At the GGA-PBEsol level, ScAgO2 in P63/mmc shows a volume of 13.6 Å³/atom. At the GGA-PBE level, W₂MoGeSi₅ in Cm shows a lattice constant a of 8.581 Å, a lattice constant b of 3.245 Å, a lattice constant c of 9.746 Å, a density of 8.947 g/cm³, a mean distance to the nearest neighbour of 2.618 Å and a β of the conventional cell of 112.3 °. At the Stillinger-Weber (force field) level, ordered CdSe₀.₅Te₀.₅ in P4̄m2 shows a bulk modulus of 47 GPa. According to rigid-ion Morse (force field), Fe₂O₃ (iron oxide) in R3̄c (+1.5% biaxial strain in the (10-10) plane) has an energy relative to the unstrained cell of 5.139 meV/atom and a mean in-plane stress, positive in tension of 5.705 GPa. According to SevenNet-l3i5 (machine-learned potential), Ti3Al in P63/mmc has a volume of 16.7 Å³/atom. In experiments on it, the volume is 16.72 Å³/atom (300 K, diffraction). According to PET-OMat-S (machine-learned potential), Al₃PAs₂ in I4̄m2 (remark: without LO-TO splitting) has a highest zone-center phonon frequency of 418 cm-1. At the LAK level, the Fe-Co-Pd-Cu compound FeCoPdCu in Pmmm shows a density of states within about 0.2 eV of the Fermi level of 0.513 states/eV per atom, a mean Fermi velocity of 4.112 10⁵ m/s, a spin polarisation near the Fermi level of -58.12 % and a largest spin moment on one atom of 3.248 μB. At the r2SCAN+SOC level, YNbC₂ (yttrium niobium carbide) in R3̄m shows a density of states at the Fermi level of 0.150 states/eV per atom. At the PET-OMat-S (machine-learned potential) level, LaTeCl in P4/nmm (-1.2% uniaxial strain along [110]) (remark: without LO-TO splitting) shows a highest zone-center phonon frequency of 237 cm-1. At the GW (G₀W₀@PBEsol) level, BaMg2P2 in P-3m1 shows a computed band gap of 1.84 eV. At the LDA level, ordered Mg₀.₅Zn₀.₅O in Cm (Cm order with 44% unlike pairs) (remark: doubtful: it includes the strain energy of another functional's geometry) shows a formation energy of -2.28 eV/atom. According to GGA-PBEsol, ordered AlP₀.₅As₀.₅ in Pmn2₁ (-0.8% biaxial strain in the (001) plane) has a lattice constant a of 3.903 Å, a lattice constant b of 6.760 Å, a lattice constant c of 6.485 Å, a density of 3.103 g/cm³, a mean distance to the nearest neighbour of 2.379 Å and a shortest distance from Al to its first shell of neighbours of 2.358 Å. At the GGA-PBE level, a two-dimensional (2D) nanosheet of GaS (gallium sulfide) (remark: doubtful) shows a hole mass (harmonic mean over directions) of 3.149 m_e. According to LDA, 1T-TiSe₂ has a mean Fermi velocity of 4.467 10⁵ m/s. At the SevenNet-l3i5 (machine-learned potential) level, LiSr₃NbO₆ (lithium strontium niobium oxide) in R3̄c shows an elastic constant C44 of 40.58 GPa, a Poisson's ratio (Hill average) of 0.284, a longitudinal speed of sound in a polycrystal of 5.630 km/s, a transverse speed of sound in a polycrystal of 3.092 km/s and an elastic Debye temperature of 419.9 K. At the GGA-PBE level, the Fe-Pt-Pd-Ni compound FePtPdNi in Pmmm shows a net magnetic moment of 1.18 μB/atom.